DFT results

Rh3Si2 (space group P-3m1, no. 164) / r2SCAN / atomic volume 13.8 Å³ per atom
LaPtGeH (space group I41md) / PBE / atomic volume 17.6 Å³ per atom
lutetium oxide iodide (space group P4/nmm, no. 129) / optB86b-vdW / atomic volume 22.7 Å³ per atom; vs experimental value: volume 22.80 Å³/atom (293 K, diffraction)
cesium strontium chloride (space group Imma, no. 74) / PBE / atomic volume 36.7 Å³ per atom
Mn2CuGe (space group P4/nmm, no. 129) / r2SCAN+rVV10 / atomic volume 13.0 Å³ per atom
Ta9C8O2 (space group R-3m, no. 166) / r2SCAN+rVV10 / atomic volume 11.2 Å³ per atom
NaBaRhH6 (space group F-43m, no. 216) / r2SCAN / atomic volume 13.1 Å³ per atom
Li8NdC (space group I4/mmm, no. 139) / r2SCAN+rVV10 / atomic volume 21.1 Å³ per atom